Computed values

With PBEsol, we obtain for Cd₂Si₂AsSb₃ in C2, monoclinic a computed energy gap of 0.21 eV. Calculations on Li₃PTe₄ in P4̄3m, cubic with DD-r2SCANH yield a computed energy gap of 2.68 eV. Calculations on Ba6NaCd2In3 in Immm (+2% biaxial strain in the (010) plane) with r²SCAN yield a DOS within ~0.4 eV of E_F of 0.797 states/eV per atom, a strain energy E_s of 3.432 meV atom⁻¹ and a direction-averaged in-plane stress σ_ip (positive for tension) of 0.641 GPa. With PBEsol, we obtain for CoNi3Cu2Sn2 in Fmmm (at 6 GPa) a DOS within ~0.2 eV of E_F of 0.428 states/eV per atom. With PBE0-1/3, we obtain for ZrNiF₆ in Fm3̄m, cubic (+1.5% equibiaxial strain in (001)) a total magnetic moment per atom of 0.25 μ_B/atom. With PET-MAD-S 1.6 (machine-learned potential), we obtain for V₂LuLaO₈ in I4̄m2, tetragonal (ε_biax = +1% in the (001) plane, all other strains zero) a strain energy E_s of 2.110 meV atom⁻¹ and a direction-averaged in-plane stress σ_ip (positive for tension) of 2.352 GPa. With HSE12s, we obtain for InCaSeS in R3m, rhombohedral (lattice parameters set to CaYSeS values) a DOS within ~0.2 eV of E_F of 0.612 states/eV per atom and a ⟨v_F⟩ of 2.613 10⁵ m/s. With PET-MAD-S 1.6+D3(BJ) (machine-learned potential), we obtain for InSc₂N₃ in P3̄m1, trigonal (2 GPa) an average volume per atom of 11.4 Å³/atom. With HSE06, we obtain for wolframite-type MoNiO₄ (-1% equibiaxial strain in (010)) (remark: not the ground state; without LO-TO splitting) a top zone-centre optical mode of 907 cm^-1. Experiment gives unstrained MoNiO4 (P2/c) a highest zone-centre phonon of 852 cm⁻¹ (polycrystal, 295 K, Raman spectroscopy). Calculations on TlBa₂SbO₆ in I4/m, tetragonal (4 GPa) with HSE12s+SOC yield a lowest q = 0 optical phonon frequency ν_opt (minus sign if imaginary) of 43.63 cm^-1. With SOGGA, we obtain for AlPdTa in I4mm, tetragonal a DOS within ~0.2 eV of E_F of 0.336 states/eV per atom, a ⟨v_F⟩ of 4.779 10⁵ m/s, a direction-averaged Drude plasma frequency of 4.018 eV, an in-plane Drude plasma frequency of 4.190 eV, a Drude plasma energy ħω_p along the c axis of 3.650 eV and a ⟨ρλ⟩ (orientational average) of 16.82 10⁻¹⁶ Ω m². With MACE-MPA-0 (machine-learned potential), we obtain for GaHf₂N in R3m, rhombohedral (2.5 GPa) an average volume per atom of 15.3 Å³/atom. Calculations on B2 MgAu in Pm3̄m, cubic with PBEsol yield an average volume per atom of 17.3 Å³/atom. In experiments on MgAu (Pm-3m), the volume is 17.48 Å³/atom (diffraction). With TASK, we obtain for ScAgS2 in R-3m a computed direct band gap of 2.843 eV. With r²SCAN, we obtain for Mn₂BaSb₂ in I4/mmm, tetragonal (+2% uniaxial strain parallel to [100]) (remark: not the ground state; doubtful; without LO-TO splitting) a top zone-centre optical mode of 177 cm^-1. With r²SCAN, we obtain for SnGe₆C in R3m, rhombohedral (remark: without LO-TO splitting) a top zone-centre optical mode of 606 cm^-1.